Computed values

Formula & Symmetry & System & Method & Remark & Result & expt. \\
\hline
Cu$_{6}$As$_{2}$Se & P4/nmm & - & r2SCAN & - & density 7.91 g/cm³; energy above competing phases 53 meV/atom; cohesive energy 3.52 eV/atom; states at Fermi level 0.29 per eV per atom & - \\
SmZr2N3 & P-3m1 & (10-12) surface & RPBE & - & adsorption energy of H by RPBE -0.27 eV & - \\
Zn6Al10B & R-3m & - & r2SCAN & - & density 4.42 g/cm³; energy above competing phases 27 meV/atom; cohesive energy 2.98 eV/atom; states at Fermi level 0.31 per eV per atom & - \\
Al$_{8}$In$_{8}$HgCu$_{16}$S$_{31}$ & P1 & - & r2SCANh & - & theoretical band gap 1.18 eV & - \\
ZnCd$_{3}$Mg$_{2}$Li$_{6}$Te$_{6}$Br$_{6}$ & Pm & (001) facet & r2SCAN & - & surface energy 0.16 J/m2 & - \\
orthorhombic AcLaN2 & #33 & - & r2SCAN+rVV10 & - & shear modulus 18 GPa; Young's modulus 50 GPa & - \\
Bi$_{2}$Ag$_{37}$ & C2/m & (001) facet & r2SCAN & - & adsorption energy of S by r2SCAN -0.50 eV & - \\
Li2Ga2Ge2Si10Se2S & P-3m1 & - & r2SCAN+rVV10 & - & formation energy -0.35 eV/atom & - \\
Zn4PSeSCl & Pc & (101) surface & r2SCAN & - & surface energy 0.40 J/m2 & - \\
La$_{2}$GeTe & P4$_{2}$/mmc & - & r2SCAN+rVV10 & - & shear modulus 34 GPa; Young's modulus 85 GPa & - \\
Cu$_{2}$BaSi & P6$_{3}$/mmc & (0001) facet & r2SCAN & - & surface energy 0.78 J/m2 & - \\
GaKSb$_{4}$Si$_{2}$Se$_{12}$ & P-42c & - & r2SCAN+rVV10 & - & density 4.56 g/cm³; cohesive energy 3.33 eV/atom & - \\
Ni$_{12}$Ti$_{3}$Sc & Im-3m & - & r2SCAN & - & root-mean-square Fermi velocity 3.30 10⁵ m/s; plasma frequency along a 2.89 eV; plasma frequency along b 2.89 eV; plasma frequency along c 2.89 eV & - \\
V$_{7}$Ba$_{8}$O$_{22}$ & C2/m & - & r2SCAN+U & - & bulk modulus 96 GPa & - \\
2H-AlAuO$_{2}$ & - & (20-21) facet & r2SCAN & may be polar & surface energy 1.22 J/m2 & - \\
InReNbTa & P4/nmm & (001) facet & r2SCAN & - & work function 3.81 eV & - \\
NiBi$_{3}$Ge$_{2}$Sb$_{3}$O$_{18}$ & P321 & - & r2SCAN & - & shear modulus 74 GPa; Young's modulus 192 GPa & - \\
CaBaLi$_{3}$PN$_{4}$ & P-1 & - & r2SCAN & - & volume 12.0 Å³/atom & - \\
V$_{26}$Nb$_{27}$YC$_{54}$ & P-3m1 & - & PBEsol & - & formation energy -0.51 eV/atom & - \\
Ag2GaAlO4 & P-3m1 & (10-10) surface, slab: large & the study of adsorption in HSE06 (starting from r2SCAN's structures) & - & adsorption energy of CO by HSE06 -0.37 eV & - \\
WV$_{4}$Si$_{3}$ & I4/mcm & - & r2SCAN & - & shear modulus 138 GPa; Young's modulus 342 GPa & - \\
SrSb$_{3}$S$_{3}$Br$_{5}$ & P1 & - & r2SCAN+rVV10 & - & net magnetic moment 0.00 μB/atom & - \\
NiLaF$_{6}$ & P-1 & - & r2SCAN+U & - & largest atomic moment 0.92 μB; magnetisation 0.00 T; lead of parallel spins over the best other order -1 meV per magnetic atom & - \\
CdBiO$_{2}$Br & P4mm & - & r2SCAN+rVV10 & - & theoretical band gap 2.10 eV & CdBiO2Br (alloy, I4/mmm): band gap 2.76 eV (nanostructure, diffuse reflectance) \\